Q: What does DFT-r2SCAN give for NbCo6Ti5 (Cmmm) (at 2 GPa)?
A: The cell volume per atom is 13 Å3/atom.

Q: What does HSE06+D3(BJ) give for carbon ditelluride (P4_2/mnm)?
A: The cell volume per atom is 33 Å3/atom.

Task: estimate the HSE06+D3(BJ) result for ordered ZrS0.4Se0.8Te0.8 (P3m1) (lattice parameters set to Pt5S2Se4Te4 values).
Answer: near-Fermi-level density of states (DOS, window half-width ≈ 0.4 eV) 0.185 states/eV per atom

Task: estimate the PBEsol+DMFT result for RhCo3Ag3Cu (P-4m2) (biaxial ε∥ = -0.75%, (110) plane).
Answer: largest persistent d-electron local moment in the paramagnet 1.687 Bohr magnetons and largest unscreened (instantaneous) d-shell local moment 1.885 Bohr magnetons

Task: estimate the DFT-PBEsol result for Ba6Mn2N6O (R-3) (remark: doubtful).
Answer: near-Fermi-level density of states (DOS, window half-width ≈ 0.4 eV) 0.391 states/eV per atom

Task: estimate the PET-OMat-S (machine-learned potential) result for ordered Mg1.5Zn0.5AlPN4 (P1).
Answer: heat of formation -1.0 eV per atom

Task: estimate the MACE-MPA-0 (machine-learned potential) result for RuIr6Ag3 (P3m1).
Answer: shear modulus (VRH average) 79.27 GPa, E_VRH 212.6 GPa, second-order elastic constant C11 440.6 GPa, second-order elastic constant C12 189.1 GPa, second-order elastic constant C13 122.0 GPa and second-order elastic constant C33 309.6 GPa

Task: estimate the DFT-PBEsol result for ordered Sr0.8Ca0.2Te (R-3m).
Answer: harmonic average of the effective mass of holes over crystal directions 0.321 mₑ

Task: estimate the PET-OMat-S+D3(BJ) (machine-learned potential) result for Bi2SbTe3 (P-3m1).
Answer: shear modulus (VRH average) 16.50 GPa, E_VRH 42.96 GPa, second-order elastic constant C11 60.79 GPa, second-order elastic constant C12 21.69 GPa, second-order elastic constant C13 29.55 GPa and second-order elastic constant C33 43.18 GPa

Q: What does DFT-HSE06 give for YTaN2O (P4mm) (at 10 GPa)?
A: The conduction-band effective mass is 0.23 mₑ.

In experiments on PtSe2 (1T, P-3m1), the band gap is 0.62 eV (film, bilayer, scanning tunneling spectroscopy).
Q: What does MN12-L give for 1T-platinum diselenide (P-3m1) (uniaxial [11-20] strain of +0.5%)?
A: The calculated band gap Eg is 0.0 eV.

Task: estimate the MACE-MPA-0 (machine-learned potential) result for CrCo5Cu2 (I4/mmm).
Answer: cell volume per atom 11 Å3/atom

Q: What does vdW-DF-C09 give for C3IN (P21/m) (remark: doubtful: it relaxed to a cell whose proportions differ from the given one's by over 8%)?
A: The conduction-band effective mass is 0.65 mₑ.

As measured, MgS (Fm-3m) has a formation enthalpy of -82 kcal/mol.
Task: estimate the DFT (LDA) result for MgS (P3m1) (remark: doubtful: it includes the strain energy of another functional's geometry).
Answer: heat of formation -1.5 eV per atom

Task: estimate the SevenNet-0 (machine-learned potential) result for BaSrLaTaO6 (Cm).
Answer: cell volume per atom 16 Å3/atom

When unstrained V3Ge (Pm-3n) is measured, the volume is 13.65 Å³/atom (diffraction).
Task: estimate the DFT-PBEsol result for A15 V3Ge (uniaxial [110] strain of +1.5%).
Answer: cell volume per atom 13 Å3/atom